At the PET-OMat-S (machine-learned potential) level, Sc3AlN4 (Pm-3m, cubic) ((001) plane strained biaxially by +3%) shows a volume per atom of 11.4 Å³ per atom.

According to PET-MAD-S 1.6 (machine-learned potential), MgZnO2 (P-4m2, tetragonal) has a volume per atom of 11.8 Å³ per atom.

At the MEAM (force field) level, fluorite-type PtAl2 (Fm-3m) (-3.6% uniaxial strain along [001]) shows a volume per atom of 17.7 Å³ per atom. In the lab, unstrained PtAl2 (Fm-3m) shows a volume of 17.20 Å³/atom (diffraction).

According to MACE-MPA-0 (machine-learned potential), MgSc2Ru (P4/mmm, tetragonal) has a volume per atom of 20.0 Å³ per atom.

According to PET-OMAD-S (machine-learned potential), Ga4SnSb2S (I-42m) has a volume per atom of 26.5 Å³ per atom.

At the rVV10 level, vanadium pentasulfide (P21/m, monoclinic) ((001) plane strained biaxially by +1%) shows a volume per atom of 21.1 Å³ per atom.

According to HSE06 hybrid DFT, TiPtNiZn (I-4m2, tetragonal) (-0.75% [100] uniaxial strain) has a volume per atom of 13.5 Å³ per atom.

At the PET-MAD-S 1.6 (machine-learned potential) level, RhPt4Al5 (P4/m) shows a volume per atom of 14.3 Å³ per atom.

At the r2SCAN meta-GGA level, BaZrF6 (Cmme) shows a volume per atom of 15.0 Å³ per atom. Experiment gives it a volume of 15.02 Å³/atom (293 K, diffraction).

At the r2SCAN meta-GGA level, RhPt (R-3m) shows a volume per atom of 14.5 Å³ per atom.

At the r²SCAN50 level, In3AlP3Sb (Pmm2, orthorhombic) ((100) plane strained biaxially by +3%) shows a volume per atom of 26.7 Å³ per atom.

At the r²SCAN+D3(BJ)-ATM level, InGa3P4 (Pm, monoclinic) shows a volume per atom of 21.3 Å³ per atom.

At the GAM level, Ti3Al5 (Cmmm, orthorhombic) shows a volume per atom of 15.5 Å³ per atom.

According to HSE12, CaBi2SnO6 (R3) (-0.5% uniaxial strain along [11-20]) has a volume per atom of 15.0 Å³ per atom.

According to r2SCAN meta-GGA, double perovskite strontium aluminum niobate ((111) plane strained biaxially by +2%) has a volume per atom of 12.2 Å³ per atom.

According to PET-OMat-S (machine-learned potential), CsYHgBr6 (P312, trigonal) (under an applied pressure of 1 GPa) has a volume per atom of 39.0 Å³ per atom.

At the MACE-MPA-0 (machine-learned potential) level, Hg3ZnSe4 (I-42m, tetragonal) shows a volume per atom of 29.0 Å³ per atom.

According to DFT (PBEsol), NaBrCl2 (R-3m, rhombohedral) has a volume per atom of 25.6 Å³ per atom.

According to PBEsol+D3(BJ), BaAg2Si2 (I4/mmm, tetragonal) has a volume per atom of 20.1 Å³ per atom.

According to rev-vdW-DF2, AuCNS (R3m, rhombohedral) has a volume per atom of 21.1 Å³ per atom.

At the MACE-MPA-0 (machine-learned potential) level, Al2Tl2OSe3 (P3m1, trigonal) shows a volume per atom of 21.3 Å³ per atom.

According to PET-MAD-S 1.6 (machine-learned potential), Al4P3N (R3m, rhombohedral) has a volume per atom of 17.8 Å³ per atom.

According to TM, MoMnAl (I4mm, tetragonal) has a volume per atom of 13.3 Å³ per atom.

According to DFT (PBEsol), LuYTa2O8 (P2, monoclinic) has a volume per atom of 11.9 Å³ per atom.

According to HSE12s, Ca2ZrSnN4 (P2/m, monoclinic) (under an applied pressure of 4 GPa) has a volume per atom of 12.7 Å³ per atom.

According to DFT (PBEsol), Ba2AlAu (Amm2) has a volume per atom of 33.7 Å³ per atom.

According to DFT-LDA, Mo6CuAl (Pm-3, cubic) has a volume per atom of 14.3 Å³ per atom.

According to DFT (PBEsol), Ag5Si (P-62m, hexagonal) has a volume per atom of 16.2 Å³ per atom.

According to DFT (PBEsol), Cr2Co (Fd-3m, cubic) ((111) plane strained biaxially by -0.5%) has a volume per atom of 11.0 Å³ per atom.

According to mBEEF, Cr2InB (P63/mmc, hexagonal) has a volume per atom of 13.2 Å³ per atom.

According to MACE-MPA-0 (machine-learned potential), Zr4GaSnN2 (P-6m2, hexagonal) has a volume per atom of 16.8 Å³ per atom.

At the MS0 level, SiC2As4 (Pn-3m, cubic) shows a volume per atom of 70.8 Å³ per atom.